Simulation summary

Within HSE, a V_O (q = 0) center in AgNCO (R-3) (24-atom cell) is found to have a theoretical maximum gap around the Fermi energy of 4.080 eV and a theoretical energy gap between occupied and unoccupied states of 4.080 eV.
A V_O (q = 0) center in ZnN2O6 (Pa-3) (36-atom cell) was studied in HSE06@PBE, where its theoretical maximum gap around the Fermi energy equals 4.737 eV and its theoretical energy gap between occupied and unoccupied states equals 4.737 eV.
A Bi_Sr center in Sr2AsI (R-3m) (1 in 14) was studied in r²SCANh, where its theoretical maximum gap around the Fermi energy equals 1.295 eV, its theoretical energy gap between occupied and unoccupied states equals 0.716 eV, its net spin magnetic moment per cell equals 1 μB and its max. atomic spin moment m_s equals 0.174 μB.
Substitutional vanadium on the Si site in Cu2SiS3 (Cmc2_1) (1 in 6) was studied in evGW@r²SCAN (remark: doubtful), where its theoretical maximum gap around the Fermi energy equals 1.184 eV. In the lab, undoped Cu2SiS3 (Cc) shows a band gap of 2.56 eV (powder).